LaCoCu2 [No. 160] was studied in PET-OMat-S (machine-learned potential), where its stiffness matrix element C44 equals 11.82 GPa and its ν (Hill average) equals 0.350.
InGa3AlN5 [No. 160] was studied in DFT (PBEsol) (remark: doubtful), where its ε_∞ (isotropic average) equals 6.419, its orientation-averaged phonon thermal conductivity at 300 K equals 65.64 W/(m K), its lattice thermal conductivity κ_⊥ (normal to c) at 300 K equals 82.46 W/(m K), its c-axis phonon thermal conductivity κ_ph at T = 300 K equals 31.98 W/(m K), its mean phonon thermal conductivity κ_ph at 300 K, excluding phonon-isotope scattering equals 70.77 W/(m K) and its n_avg (long-wavelength limit, mean over directions) equals 2.534.
Within DFT-LDA, chalcopyrite CuAlSe2 [I-42d] (+1.5% uniaxial strain along [110]) is found to have an atomic volume of 21 Å3/atom. In experiments on unstrained CuAlSe2 (I-42d), the volume is 21.54 Å³/atom (diffraction).
Within HSE06 hybrid DFT, SrAuSn2Si [No. 107] is found to have an E_form of -0.4 eV atom⁻¹.